At the DFT (r2SCAN) level, cubic antiperovskite lithium oxychloride shows a mass per unit volume of 2.10 g/cm3, an energy above the convex hull of competing phases of 25 meV/atom and an energy of cohesion of 3.77 eV atom⁻¹.
At the r²SCAN+U level, manganese tetrafluoride (I4_1/a) (temperature: 300) (remark: without scattering by spins) shows a phonon thermal conductivity κ_ph in the direction where it is highest, from the Boltzmann equation with r2SCAN+U at 300 K of 3.35 W/mK, a κ_l,avg (300 K, isotopically pure, BTE, r²SCAN+U) of 2.56 W/mK, a κ_ph,a (300 K, r2SCAN+U BTE) of 3.35 W/mK, a lattice thermal conductivity along the b axis at 300 K (BTE, r2SCAN+U) of 3.35 W/mK and a phonon thermal conductivity in the c direction at 300 K from the BTE with r2SCAN+U force constants of 0.98 W/mK.
According to DFT (r2SCAN), Li3LaO3 (P2_1/m) has a magnetic moment of 0.00 μB per atom.
According to r²SCAN with spin-orbit coupling, Rb2AgBi (P6_3/mmc) has an energy gap at the r²SCAN level with spin–orbit interaction of 0.00 eV and a topological bandgap E_g from r2SCAN of 0.00 eV.
At the GW (G₀W₀@r²SCAN) level, Ba2LaTaO6 (C2/m) shows a calculated band-gap energy of 5.47 eV.
At the hybrid DFT (HSE06) level, NaLiPdP2 (Cmcm) shows a calculated band-gap energy of 0.22 eV.
At the DFT (r2SCAN) level, TaOsGe (Pnma) shows a ΔH_f of -0.23 eV atom⁻¹.
According to DFT (r2SCAN), LiCuHfSe2S (Cmcm) has a ΔH_f of -1.22 eV atom⁻¹.
At the DFT (r2SCAN) level, RhIr (P4/mmm) shows a cell volume per atom of 13.9 A^3/atom.
At the DFT (r2SCAN) level, Cr3GaN (P-4m2) shows a maximum local magnetic moment of 2.43 μ_B, a μ_0M of 0.00 T, an absolute DOS spin polarization at E_F of 0.0 % and an energy advantage of parallel spin alignment over the best alternative arrangement of -235 meV per magnetic atom.
According to DFT (PBEsol), LaCu2Ge2 (I4/mmm) has a ratio of the largest to the smallest principal resistivity of 1.28, a minimum eigenvalue of the electron-phonon resistivity tensor ρ_e-ph at 300 K of 11.89 μΩ cm, an electrical resistivity of a square nanowire 8 nm wide at 300 K of 24.8 μΩ cm, a Drude relaxation time at 300 K of 13.5 fs, a Drude plasma frequency ω_p from PBEsol of 5.09 eV and a resistivity due to phonon scattering at 77 K, calculated with Ziman's formula of 2.55 μΩ cm.
At the DFT (r2SCAN) level, Hf3RuRh2 (P-3m1) shows a magnetic moment of 0.00 μB per atom.
According to DFT (r2SCAN), alpha-aluminum arsenate has a cell volume per atom of 13.7 A^3/atom. In experiments on AlAsO4 (P3121), the volume is 13.68 Å³/atom (diffraction).
According to a learned potential, Reuss's bound at 300 K, on a structure that the potential relaxed and DFT didn't, NaAgTe (P4/nmm) has a K_R (300 K, MLIP) of 29.9 GPa.
At the DFT-LDA level, NbSbS2 (P-6m2) shows a ΔH_f of -0.91 eV atom⁻¹.
According to DFT (r2SCAN), Ca3Pt (P6_322) has a width of the hyperbolic energy window of 0.00 eV, a chroma of 9, a L* of 86, a color coordinate a* of -4, a color coordinate b* of 8 and a lowest plasma energy ħω_p over all polarisations of 1.74 eV.